Calculated properties

As measured, Mg2EuAs2 (P-3m1) has a = 4.393, c = 7.321 Å (X-ray diffraction). When Mg2EuAs2 (P-3m1, #164) is calculated with PBEsol, the a-axis lattice constant is 4.362 Å, the lattice constant c is 7.098 Å, the mass density is 4.975 g/cm^3, the average nearest-neighbour interatomic distance is 2.736 Å, the shortest center-to-vertex distance in the As coordination polyhedron is 2.650 Å and the maximum distance from As to its first-shell neighbors is 2.725 Å.